{"formula": "Tl2Nb4O11", "sg": "C2", "xc": "r2SCAN+rVV10", "V/N [Å^3/atom]": 15.2}
{"formula": "MoTaCsSe2S2", "sg": "Pmm2, no. 25", "xc": "r2SCAN+rVV10", "V/N [Å^3/atom]": 24.6}
{"formula": "Rb2HI", "sg": "R-3m, no. 166", "xc": "r2SCAN+rVV10", "V/N [Å^3/atom]": 37.3}
{"formula": "C15 ZrMo2", "sg": "Fd-3m", "xc": "DFT-r2SCAN", "V/N [Å^3/atom]": 18.2, "experiment": "volume = 17.92 Å³/atom (diffraction)"}
{"formula": "CoFe2Re2WP3", "sg": "Pnma, no. 62", "xc": "DFT-r2SCAN", "V/N [Å^3/atom]": 11.7}
{"formula": "Li2CsSb", "sg": "Cmcm, no. 63", "xc": "r2SCAN+rVV10", "V/N [Å^3/atom]": 33.5}
{"formula": "La2PbSb2Te2Se", "sg": "P4/nmm, no. 129", "xc": "DFT-PBEsol", "V/N [Å^3/atom]": 29.6}
{"formula": "Sc2Cs3H9", "sg": "R-3c, no. 167", "xc": "DFT-r2SCAN", "V/N [Å^3/atom]": 19.4}